DFT results

We ran r2SCAN on Ba2Cu3P4 in #72 (axes c < a < b) and found that its lattice constant a is 9.342 Å, its lattice constant b is 12.363 Å and its lattice constant c is 6.189 Å.

We ran r2SCAN+rVV10 on zinc blende Al0.75Sc0.25N with Ti on 18.8% of the cation sites and compensating vacancies on 6.25% of the cation sites (stress-free, one quasi-random Al24Sc12Ti9N48 cell) (remark: not checked against measurements) and found that its lattice constant a is 4.533 Å.

We ran PBEsol on polar orthorhombic (Pca21) ZrO2 with La on 12.5% of the cation sites and Nb on 12.5% of the cation sites (stress-free, one quasi-random Zr24La4Nb4O64 cell) (remark: not checked against measurements; the polar phase is strongly distorted) and found that its lattice constant a is 5.344 Å, its lattice constant b is 5.114 Å and its lattice constant c is 5.160 Å.

When Lu3Pd2Ga9 in #71 (axes a < b < c) is calculated with r2SCAN, the lattice constant a is 4.204 Å, the lattice constant b is 9.409 Å and the lattice constant c is 12.284 Å.

We ran r2SCAN+rVV10 on zinc blende GaN with Y on 4.17% of the cation sites (stress-free, one quasi-random Ga46Y2N48 cell) (remark: not checked against measurements) and found that its lattice constant a is 4.521 Å.

We ran PBEsol on Heusler MgNi2In and found that its lattice constant a is 6.0974 Å. As measured, it has a = 6.167 Å (Cu2MnAl type).

When wz-GaN with a cation-site Y concentration of 8.33% ((0001) film at -1% biaxial strain, one quasi-random Ga44Y4N48 cell) is calculated with r2SCAN (remark: not checked against measurements), the lattice constant a is 3.207 Å and the lattice constant c is 5.255 Å.

When wurtzite Al0.75Sc0.25N with 4.17% Ca and 4.17% Zr on the cation sublattice (stress-free, one quasi-random Al32Sc12Zr2Ca2N48 cell) is calculated with r2SCAN (remark: not checked against measurements), the lattice constant a is 3.276 Å and the lattice constant c is 5.039 Å.

When rutile TiO2 with 2 Al for Ti and 1 O vacancy in 8 formula units (lowest arrangement found, (110) film at -2% biaxial strain, space group Cm, the ideal rutile cell's axes a ≤ b) is calculated with r2SCAN+rVV10 (remark: not checked against measurements), the lattice constant a is 4.525 Å, the lattice constant b is 4.525 Å, the lattice constant c is 2.895 Å, the volume per formula unit is 29.58 Å³ and the largest deviation of a cell angle from 90° is 3.7 degrees.

When polar orthorhombic (Pca21) HfO2 with Mg on 3.12% of the cation sites and compensating vacancies on 1.56% of the O sites ((111) film at +3% biaxial strain, one quasi-random Hf31MgO63 cell) is calculated with r2SCAN (remark: not checked against measurements), the lattice constant a is 5.326 Å, the lattice constant b is 5.093 Å and the lattice constant c is 5.111 Å.

We ran r2SCAN on Lu2Ni12P7 in P-6 and found that its lattice constant a is 8.952 Å and its lattice constant c is 3.624 Å.

When LiMgPdSb in #216 is calculated with PBEsol (remark: the lattice has imaginary phonons at 295 K in one or more functionals), the lattice constant a is 6.471 Å.

We ran PBEsol on Ge-substituted Zn0.67Mg0.33O in the rocksalt structure (cation-site occupancy: 2.08% Ge, 2.08% compensating vacancies) (stress-free, one quasi-random Zn30Mg16GeO48 cell) (remark: not checked against measurements) and found that its lattice constant a is 4.246 Å.

We ran r2SCAN on BaAuSn3 in #107 and found that its lattice constant a is 5.059 Å and its lattice constant c is 11.183 Å. Measurements on BaAuSn3 (I4mm) find a = 4.997, c = 11.111 Å (293 K, diffraction).

We ran LDA on layered hexagonal (held flat) GaN with Sc on 25% of the cation sites (clamped to the wurtzite phase's (0001) plane at +3% biaxial strain, one quasi-random Ga36Sc12N48 cell) (remark: not checked against measurements) and found that its lattice constant a is 3.336 Å and its lattice constant c is 4.614 Å.

We ran PBEsol on zinc-blende-type Al0.75Sc0.25N alloyed with Y at a cation fraction of 8.33% (stress-free, one quasi-random Al32Sc12Y4N48 cell) (remark: not checked against measurements) and found that its lattice constant a is 4.562 Å.

When polar orthorhombic (Pca21) ZrO2 with Ce on 6.25% of the cation sites ((001) film at -3% biaxial strain, one quasi-random Zr30Ce2O64 cell) is calculated with r2SCAN+rVV10 (remark: not checked against measurements), the lattice constant a is 5.130 Å, the lattice constant b is 4.935 Å and the lattice constant c is 5.221 Å.

When zinc-blende-type Al0.75Sc0.25N alloyed with Ga at a cation fraction of 25% (stress-free, one quasi-random Al24Sc12Ga12N48 cell) is calculated with PBEsol, the lattice constant a is 4.524 Å.

We ran LDA on layered hexagonal AlN co-doped with 6.25 cat% Zn and 2.08 cat% W, held flat (stress-free, one quasi-random Al44Zn3WN48 cell) (remark: not checked against measurements) and found that its lattice constant a is 3.285 Å and its lattice constant c is 4.155 Å.

When polar orthorhombic (Pca21) ZrO2 with Fe on 18.8% of the cation sites and compensating vacancies on 4.69% of the O sites (stress-free, one quasi-random Zr26Fe6O61 cell) is calculated with r2SCAN (remark: not checked against measurements), the lattice constant a is 5.268 Å, the lattice constant b is 5.038 Å and the lattice constant c is 5.084 Å.

When Cu2ScAl in Fm-3m is calculated with r2SCAN, the lattice constant a is 6.159 Å. Measurements on Cu2ScAl (Fm-3m) find a = 6.199 Å.

We ran PBEsol on wz-Al0.75Sc0.25N with a cation-site Gd concentration of 4.17% (stress-free, one quasi-random Al34Sc12Gd2N48 cell) (remark: not checked against measurements) and found that its lattice constant a is 3.256 Å and its lattice constant c is 5.023 Å.

When rutile-phase TiO2 ((110) film strained 25% of the way to the lattice of WO2, space group Imma, the ideal rutile cell's axes a ≤ b) is calculated with LDA (remark: not checked against measurements), the lattice constant a is 4.598 Å, the lattice constant b is 4.598 Å, the lattice constant c is 2.878 Å, the volume per formula unit is 30.43 Å³ and the largest deviation of a cell angle from 90° is 0.8 degrees.

We ran r2SCAN on L1₁-ordered PtCu and found that its lattice constant a is 2.7179 Å and its lattice constant c is 12.7688 Å. In experiments on PtCu (R-3m), a = 2.7, c = 12.9 Å (L1_1 (rhombohedral, ordered)).